We ran DFT-HSE06 on IrCu2Al4 (Cmmm) and found that its volume is 14.4 Å^3/atom.

We ran DFT-PBEsol on monoclinic CuO (C2/m) and found that its theoretical electronic band gap is 0.00 eV.

When CrNi3 (Pmmm) (+1.5% biaxial strain in the (001) plane, other dimensions held) is calculated with optB86b-vdW (remark: doubtful: the cells may be in different spin or electronic states, so their differences needn't come from the stated change), the near-Fermi-level density of states (DOS, window half-width ≈ 0.2 eV) is 1.357 states/eV per atom.

We ran DFT-r2SCAN on rhombohedral CoRhCl6 (R-3) (P = 3 GPa) and found that its unit cell dimension a is 5.811 Å, its c lattice constant is 15.69 Å, its density ρ is 4.066 g/cm³, its mean NN distance is 2.327 Å, its minimum first-shell distance around Co is 2.360 Å and its longest Co bond length in the first coordination shell is 2.360 Å.

When C5H12O4 (I-4) (at 6 GPa) is calculated with r2SCAN+D3(BJ), the volume is 6.2 Å^3/atom. When C5H12O4 (I-4) at ambient pressure is measured, the volume is 7.49 Å³/atom (15 K, diffraction).

We ran DFT-r2SCAN on an atomically thin sheet of TiSn3Se8 (-0.75% in-plane uniaxial strain perpendicular to the shortest lattice vector) and found that its ΔE vs. the undeformed cell is 0.408 meV atom⁻¹ and its σ_2D (uniaxial, tensile positive) is -0.454 N/m.

We ran DFT-PBEsol on Sn5STe4 (R-3m) (+1% biaxial strain in the (10-10) plane) and found that its volume is 29.7 Å^3/atom.

When La2TeS (R-3m) is calculated with vdW-DF3-opt1, the near-Fermi-level density of states (DOS, window half-width ≈ 0.2 eV) is 0.421 states/eV per atom and the average Fermi velocity is 3.630 10⁵ m/s.

When monoclinic Ba5Cd (C2/m) is calculated with DFT-r2SCAN, the bulk modulus B is 10 GPa.

We ran PET-OMat-S (machine-learned potential) on tetragonal PbHg4S5 (I4/mmm) and found that its G_VRH is 21.56 GPa, its Young's modulus (Voigt–Reuss–Hill average) is 57.65 GPa, its elastic stiffness c11 is 82.15 GPa, its elastic stiffness c12 is 40.01 GPa, its elastic stiffness c13 is 47.53 GPa and its elastic stiffness c33 is 100.6 GPa.

We ran DFT-r2SCAN on tetragonal VWMoPd (I4mm) and found that its unit cell dimension a is 4.426 Å, its c lattice constant is 24.42 Å, its density ρ is 12.14 g/cm³ and its mean NN distance is 2.659 Å.

We ran DFT-PBEsol on LiScO2 (R-3m) and found that its CBM effective mass is 0.56 m_e.

We ran DFT-PBEsol on Ba3Cu6SiGe2 (C2/m) (+2.25% biaxial strain in the (001) plane) and found that its near-Fermi-level density of states (DOS, window half-width ≈ 0.4 eV) is 0.419 states/eV per atom and its average in-plane stress (tensile positive) is 3.902 GPa.

We ran optB86b-vdW on tetragonal Pd5Sn2 (P4/mmm) and found that its formation energy per atom is -0.48 eV atom⁻¹.

When cubic VPtPdCu (F-43m) is calculated with r2SCAN+rVV10, the volume is 13.6 Å^3/atom.

We ran r2SCAN-L on monoclinic BaAl4O7 (C2/c) (uniaxial [001] strain of +3.6%) and found that its theoretical lowest direct band-gap energy E_dir is 4.143 eV.

When rhombohedral SnB2VO6 (R-3) (uniaxial [0001] strain of -1.6%) is calculated with DFT-PBEsol, the near-Fermi-level density of states (DOS, window half-width ≈ 0.2 eV) is 0.504 states/eV per atom, the spin polarization around the Fermi energy is 100 %, the largest atomic spin magnetic moment is 0.849 Bohr magnetons, the ΔE vs. the undeformed cell is 0.692 meV atom⁻¹ and the σ (uniaxial, tension positive) is -1.287 GPa.

When thortveitite-type Sc2Ge2O7 is calculated with DFT-r2SCAN, the theoretical electronic band gap is 5.06 eV.

We ran PET-OMAD-S (machine-learned potential) on rhombohedral TaTi3Si4C8 (R3m) (P = 4 GPa) and found that its volume is 11.6 Å^3/atom.

When monoclinic NaP3O8 (C2/m) (uniaxial [001] strain of -3%) is calculated with DFT-PBEsol, the volume is 11.0 Å^3/atom.

When KCN (Cc) (at 2 GPa) is calculated with mTASK, the median optical excitation energy is 14.55 eV.

When rhombohedral TaS2 (R-3m) (P = 1.5 GPa) is calculated with r2SCAN+D3(BJ), the volume is 18.9 Å^3/atom. In experiments on TaS2 (Fmm2) at ambient pressure, the volume is 35.06 Å³/atom (diffraction).

We ran DFT-PBEsol on tetragonal Ru2Al3 (I4/mmm) (uniaxial [100] strain of +1.5%) (remark: doubtful: the average over energy may be far from the value at the Fermi level itself, and can even change the other way) and found that its near-Fermi-level density of states (DOS, window half-width ≈ 0.2 eV) is 0.262 states/eV per atom.

We ran DFT-r2SCAN on HfSiC2 (Pmc21) and found that its unit cell dimension a is 3.339 Å, its cell length b is 6.154 Å, its c lattice constant is 4.932 Å, its density ρ is 7.557 g/cm³ and its mean NN distance is 1.946 Å.